Calculated properties

PET-OMat-S (machine-learned potential) gives PdNiSn2 in Pmc21 ([010] axis strained by +3%, remaining dimensions unchanged) an energy relative to the unstrained cell of 4.944 meV/atom and a uniaxial stress, positive in tension of 2.682 GPa.
MACE-MPA-0+D3(BJ) (machine-learned potential) predicts that CdZn3O4 in R3m (biaxially strained by +1.5% in the (0001) plane) has an energy relative to the unstrained cell of 3.437 meV/atom and a mean in-plane stress, positive in tension of 2.764 GPa.
DFT (PBEsol) gives CoAl in P213 (biaxially strained by +1.5% in the (111) plane) a volume of 11.9 Å³/atom.
DFT (PBE) predicts that TiPt7Si5Ge3 in Pm has a density of states within about 0.4 eV of the Fermi level of 0.396 states/eV per atom.
r2SCAN meta-GGA gives GeSiO4 in Cmmm a calculated smallest direct gap of 3.988 eV.
DFT (PBEsol) predicts that CuCr2S4 in C2/m (remark: not the ground state) has a density of states within about 0.2 eV of the Fermi level of 0.550 states/eV per atom, a spin polarisation near the Fermi level of -3.87 %, a largest spin moment on one atom of 1.082 μB and an energy relative to the Fd-3m structure of 70.27 meV/atom.
DFT (PBEsol) gives wolframite-type MgWO4 (biaxially strained by +0.8% in the (100) plane) (remark: doubtful) a hole mass (harmonic mean over directions) of 4.252 m_e.
DFT (PBE) gives InAl2P2As in P3m1 (+3.38% shear deformation between [1-100] and [11-20]) (remark: doubtful) a static dielectric constant of 12.5.
DFT (PBEsol) predicts that Fe2CoNi in Pmmm has a density of states within about 0.2 eV of the Fermi level of 1.067 states/eV per atom, a mean Fermi velocity of 2.872 10⁵ m/s, a spin polarisation near the Fermi level of -41.04 % and a largest spin moment on one atom of 2.487 μB.
DFT-LDA predicts that Fe2CoNiB2 in Fmm2 has a density of states within about 0.2 eV of the Fermi level of 1.134 states/eV per atom, a spin polarisation near the Fermi level of -39.36 % and a largest spin moment on one atom of 1.038 μB.
DFT (PBEsol) gives K3Ca2SbO6 in Fddd a longest distance from Ca to its first shell of neighbours of 2.453 Å.
vdW-DF-cx gives 2H-CuInO2 in P63/mmc (remark: without LO-TO splitting) a highest zone-center phonon of 694 cm-1. As measured, CuInO2 (3-layer polytype, R-3m) has a highest zone-centre phonon of 678 cm⁻¹ (powder, Raman).
BLYP gives Ga2Al3N2As3 in Cm a density of states within about 0.2 eV of the Fermi level of 0.033 states/eV per atom.
r2SCAN meta-GGA predicts that Cu3Se2 in Cmm2 (biaxially strained by -1.2% in the (001) plane) has a calculated band gap of 0.00 eV.
rVV10 gives WO3 in Pm-3m (+1.5% biaxial strain in the (110) plane) (remark: without LO-TO splitting) a highest zone-center phonon of 578 cm-1.
PBE+D3(BJ) gives TaMoAs2Cl2 in P-6m2 a density of 7.459 g/cm³, a mean distance to the nearest neighbour of 2.564 Å, a lattice constant a of 3.085 Å, a lattice constant c of 13.44 Å and a mean distance from the As site to its 3 nearest neighbours of 2.596 Å.